| crystal | symmetry | system | method | bulk modulus B0 [GPa] | observed |
|---|---|---|---|---|---|
| TiCrSb | #189 | - | PET-OMat-S (machine-learned potential) | 98 | - |
| RbVMnO6 | #74 | - | SevenNet-0 (machine-learned potential) | 70 | - |
| Sr3Zr2SnO9 | P4/mmm | - | MACE-MPA-0 (machine-learned potential) | 148 | - |
| Au2PdSn3 | #164 | - | MACE-MPA-0 (machine-learned potential) | 79 | - |
| Sn3Ge3N8 | #146 | - | PET-OMat-S (machine-learned potential) | 122 | - |
| PdCd7 | #25 | - | PET-OMAD-S (machine-learned potential) | 72 | - |
| Sc3InO6 | #7 | - | SevenNet-0+D3(BJ) (machine-learned potential) | 172 | - |
| Bi2Te3 | #166 | - | PBE+D3(BJ) | 38 | bulk modulus 37.4 GPa (at room temperature) |
| GaAlAs2 | P3m1 | on the lattice of GaAlP2 | DFT (PBEsol) | 115 | - |
| ZrSiO4 | #216 | - | DFT (PBE) | 103 | ZrSiO4 (zircon, tetragonal, I41/amd): bulk modulus 227 GPa (single crystal, high-pressure single-crystal XRD) |
| CaSnZn2O4 | C2/m | - | SevenNet-l3i5 (machine-learned potential) | 82 | - |
| cubic HgTe | #216 | - | DFT (PBE) | 34 | bulk modulus 42.3 GPa (zincblende) |
| zinc blende AlP | #216 | - | DFT (PBEsol) | 87 | bulk modulus 95 GPa |
| In5P2As3 | #44 | - | PET-MAD-S 1.6 (machine-learned potential) | 59 | - |
| beta-Sn3N4 | - | - | SevenNet-l3i5+D3(BJ) (machine-learned potential) | 108 | Sn3N4 (γ, spinel, Fd-3m): bulk modulus 149 GPa (equation of state) |
| Zn2PbGeO6 | R3 | - | SevenNet-l3i5 (machine-learned potential) | 160 | - |